Q: What does SCAN give for simple cubic Bi?
A: The volume is 33.6 A^3/atom.
When Bi (R-3m) is measured, the volume is 35.07 Å³/atom (78 K, diffraction).

Task: estimate the SevenNet-l3i5 (machine-learned potential) result for LaPb2TaO6 in Pmm2.
Answer: formation energy per atom -2.25 eV atom⁻¹